DFT (PBE) gives MgCdHg2Te4 in Pm (1 + 1 superlattice) a hole conductivity effective mass (directional harmonic mean) of 0.090 m_0.
DFT (PBE) predicts that chalcopyrite CuGaS2 has a hole conductivity effective mass (directional harmonic mean) of 0.322 m_0. Experiment gives CuGaS2 (I-42d) a hole mass of 0.69 m_e (single crystal, Hall-effect analysis).
DFT (PBE) gives ordered Al0.5In0.25Ga0.25P0.5As0.5 in P3m1, no. 156 (3:3 superlattice) a hole conductivity effective mass (directional harmonic mean) of 0.281 m_0.
DFT (PBEsol) predicts that 2H delafossite CuGaO2 (remark: doubtful) has a hole conductivity effective mass (directional harmonic mean) of 3.482 m_0.
r2SCAN meta-GGA gives CsCuS2 in Cmcm (remark: doubtful) a hole conductivity effective mass (directional harmonic mean) of 2.415 m_0.
DFT (PBEsol) gives the calcium lead chloride CaPbCl4 in R-3m, no. 166 (1:1 superlattice) (remark: doubtful) a hole conductivity effective mass (directional harmonic mean) of 0.949 m_0.
mBJ predicts that ordered Mg0.25Cd0.25Zn0.5O in Pm, no. 6 (1:1 superlattice) has a hole conductivity effective mass (directional harmonic mean) of 1.222 m_0.
TPSS predicts that HfSi2C3 in P6_3mc, no. 186 has a hole conductivity effective mass (directional harmonic mean) of 0.496 m_0.